Calculated properties

According to r2SCAN, trigonal Al2InGa3As6 (P31m, #157) has an electron band mass of 0.08 mₑ. According to r2SCAN, NiAs-type MoN (+2.4% [0001] uniaxial strain, lateral dimensions fixed) has a DOS within ~0.2 eV of E_F of 0.486 states/eV per atom and an avg. Fermi velocity v_F of 6.855 10⁵ m/s. At the HSE06@PBE level, h-BN (+1.6% [11-20] uniaxial strain, lateral dimensions fixed) shows a theoretical minimum direct band gap of 4.774 eV. Experimentally, BN (hexagonal (layered), P63/mmc) has a smallest direct gap of 6.42 eV (film, 300 K, photocurrent excitation spectroscopy). According to PBEsol, beta-Si3N4 (under 8 GPa) has a theoretical minimum direct band gap of 4.484 eV. Experiment gives Si3N4 (cubic spinel, Fd-3m) at ambient pressure a band gap of 4.8 eV (powder, soft X-ray absorption and emission spectroscopy). At the HSE06 level, orthorhombic SrPbAsI (Pmm2, #25) (under 2 GPa) shows a theoretical electronic band gap of 0.65 eV. At the LDA level, rhombohedral Nb3V2CN4 (R-3m, #166) shows a crystallographic density D_x of 7.744 g cm⁻³, a mean nearest-neighbor separation of 2.115 Å, a cell parameter a of 2.990 Å, a lattice parameter c of 37.27 Å and an avg. NN distance at the Nb site (6 neighbors) of 2.162 Å. At the GFN1-xTB (tight binding) level, Mo2S3Se (P3m1) (remark: doubtful: it relaxed to a cell whose proportions differ from the given one's by over 8%) shows a volume of 18.5 Å³/atom. At the SevenNet-0 (machine-learned potential) level, tetragonal CaTl2Si2 (P4mm, #99) (biaxially strained by +0.5% in the (110) plane) shows a ΔE vs. the undeformed cell of 0.251 meV atom⁻¹ and an average of the two in-plane principal stresses (tension taken as positive) of 0.261 GPa. According to PW91+U, rhombohedral InFe3O6 (R3, #146) (remark: doubtful) has a m_h* (harmonic average over directions) of 1.638 mₑ. According to PET-MAD-S 1.6 (machine-learned potential), cubic Rb2S has a lowest q = 0 optical phonon frequency ν_opt (minus sign if imaginary) of 80.06 cm^-1. According to LDA, monoclinic BiSbSeTe2 (P2/m, #10) (remark: doubtful: it includes the strain energy of another functional's geometry) has a total-energy difference E − E(ordered P21/m) of 0.370 meV atom⁻¹. At the r2SCAN level, hexagonal Zr5Sn3 (P63/mcm, #193) shows a crystallographic density D_x of 7.403 g cm⁻³, a mean nearest-neighbor separation of 2.915 Å, a cell parameter a of 8.517 Å, a lattice parameter c of 5.800 Å and a d_avg (Zr site to first-shell neighbours) of 3.006 Å. Experimentally, Zr5Sn3 (P63/mcm) has a = 8.461, c = 5.777 Å (hexagonal Mn5Si3-type, powder XRD Rietveld refinement). At the PET-OMAD-S (machine-learned potential) level, orthorhombic ordered ZnS0.875Se0.125 (Fmm2, #42) (remark: doubtful: it includes the strain energy of another functional's geometry) shows a ΔH_f of -0.46 eV atom⁻¹. At the SevenNet-0 (machine-learned potential) level, Hf2TiNb2N5 (Immm) shows a ΔH_f of -1.48 eV atom⁻¹. According to PBE0@PBE, ZrO2 (P42/nmc) (-1.6% biaxial strain in the (001) plane) has a theoretical electronic band gap of 6.88 eV. In experiments on unstrained ZrO2 (tetragonal, P42/nmc), the band gap is 5.8 eV. At the rev-vdW-DF2 level, monoclinic SnTiMoTe6 (Cm, #8) shows an avg. NN distance at the Te site (3 neighbors) of 2.840 Å. According to HSE06@PBE, tetragonal ordered Mg0.625Cd0.375S (P-4, #81) has a theoretical electronic band gap of 3.48 eV. According to CHGNet 0.3.0 (machine-learned potential), cubic In4AsN3 (P-43m, #215) has a volume of 19.0 Å³/atom. At the HSE06@PBE level, monoclinic ordered Cd0.75Zn0.25Se (Cm, #8) (biaxially strained by +1% in the (010) plane) shows a theoretical electronic band gap of 1.47 eV. According to PBE, monoclinic Ta5TiC3Si3 (Cm, #8) has a DOS within ~0.4 eV of E_F of 0.422 states/eV per atom. According to PET-MAD-S 1.6+D3(BJ) (machine-learned potential), Ba2PbSnCl8 (P4mm) has a volume of 28.2 Å³/atom. At the PBE level, tetragonal Mg5Zn2O7 (I4/mmm, #139) (-2.4% axial strain in the [001] direction) shows an average transverse strain of 0.756 %. At the MACE-MPA-0+D3(BJ) (machine-learned potential) level, rhombohedral CuAlTi2O6 (R3, #146) (-1% axial strain in the [1-100] direction) shows a lowest q = 0 optical phonon frequency ν_opt (minus sign if imaginary) of 84.31 cm^-1. At the PBEsol level, rhombohedral InGaO3 (R3c, #161) (under +5.4% shear between [1-100] and [11-20]) (remark: doubtful) shows a m_h* (harmonic average over directions) of 1.432 mₑ.